Calculated properties

CsPbInCl₆ [P312] (+0.75% biaxial strain in the (0001) plane) was studied in HSE06, where its computed electronic band gap equals 4.63 eV.
Within CAM-B3LYP, ordered Zn₀.₅Cd₀.₅Se₂ [P2₁/c] (+2.25% shear strain between [001] and [010]) is found to have a computed electronic band gap of 4.35 eV.
Within B1WC, ReTe₂Cl₁₂ [P1̄] (+1.2% uniaxial strain along [001]) is found to have a computed electronic band gap of 2.09 eV.
Within HSE06, Zr3Co2Ga3 [P-62m] (+6.75% shear strain between [1-100] and [0001]) is found to have a computed electronic band gap of 0.00 eV.
Cs₄Ag₂PBi [Amm2] was studied in r2SCAN+rVV10, where its computed electronic band gap equals 1.26 eV.
RhLi7 [Fm-3m] (+2.25% shear strain between [001] and [110]) was studied in SCAN+rVV10, where its computed electronic band gap equals 0.00 eV.
Within GW (G0W0 from HSE06), alpha-YSF is found to have a computed electronic band gap of 3.00 eV.
Mg3SnSeTe3 [R3m] was studied in HSE06, where its computed electronic band gap equals 0.61 eV.
FeCoPtAu₅ [Pmm2] was studied in WC, where its computed electronic band gap equals 0.00 eV.
Within HSE06, Sc₃Ag₂ [I4/mmm] is found to have a computed electronic band gap of 0.00 eV.
SrMnIn₃ [Pm3̄m] (+2% uniaxial strain along [001], other dimensions held) was studied in HSE06, where its computed electronic band gap equals 0.00 eV.
Within HSE06, InYAl2N4 [P3m1] (-1.5% biaxial strain in the (0001) plane) is found to have a computed electronic band gap of 2.42 eV.
Within SCAN0, C₄H₁₀F₄GeS₂ [P2₁/c] is found to have a computed electronic band gap of 6.93 eV.
Cd₂Hg₃ZnSe₆ [Cm] (at 4 GPa) was studied in PBEsol, where its computed electronic band gap equals 0.00 eV.
RuO₄ [C2/c] (+2% biaxial strain in the (001) plane) was studied in evGW0@r2SCAN, where its computed electronic band gap equals 5.30 eV.
Within HSE06, Ta₅WFe₄ [P4/mmm] (at 3 GPa) is found to have a computed electronic band gap of 0.00 eV.
PbTiO₃ [R3c] was studied in HSE06, where its computed electronic band gap equals 3.28 eV.
Within HISS+SOC, YC [P6̄m2] is found to have a computed electronic band gap of 0.00 eV.
MnCoGe [P63/mmc] (-0.75% uniaxial strain along [11-20]) was studied in HSE06, where its computed electronic band gap equals 0.00 eV.
MnTe₂ [R3̄m] (-2.4% biaxial strain in the (0001) plane) was studied in rev-vdW-DF2, where its computed electronic band gap equals 0.00 eV.
Within HSE06, Ca2Ti2SnO8 [C2/m] (+3% uniaxial strain along [001]) is found to have a computed electronic band gap of 4.70 eV.
SrCaNi8Sn4 [I422] was studied in WC, where its computed electronic band gap equals 0.00 eV.
Within LDA (VWN), Ti₂Cr [I4/mmm] (+3% biaxial strain in the (001) plane, other dimensions held) is found to have a computed electronic band gap of 0.00 eV.
SrIrPb [P4/nmm] (at 4 GPa) was studied in BLYP, where its computed electronic band gap equals 0.00 eV.
Co2PdSiO4 [Fmm2] (+3% biaxial strain in the (001) plane) was studied in r2SCAN+rVV10, where its computed electronic band gap equals 0.00 eV.
Within OFR2, CdAlPS [R3m] is found to have a computed electronic band gap of 2.00 eV.
Within HSE12s, K₂VCl₃F [Immm] (spins ferromagnetic) is found to have a computed electronic band gap of 4.16 eV.
Y₃Ru₂Zn₄ [C2/m] (+3% biaxial strain in the (001) plane, other dimensions held) was studied in r²SCAN, where its computed electronic band gap equals 0.00 eV.
SrCuSCl [P4/nmm] was studied in r²SCAN, where its computed electronic band gap equals 1.12 eV.
Within optB88-vdW, TaVPt₈ [Cmmm] (on the lattice of ZrTaPt8) is found to have a computed electronic band gap of 0.00 eV.
Within PBEsol+DMFT, Ti3Au2In [P4/mmm] (at 8 GPa) is found to have a computed electronic band gap of 0.00 eV.
AgGaTe2 [P-4m2] was studied in B1WC, where its computed electronic band gap equals 0.55 eV. Measurements on AgGaTe2 (I-42d) find a band gap of 1.32 eV.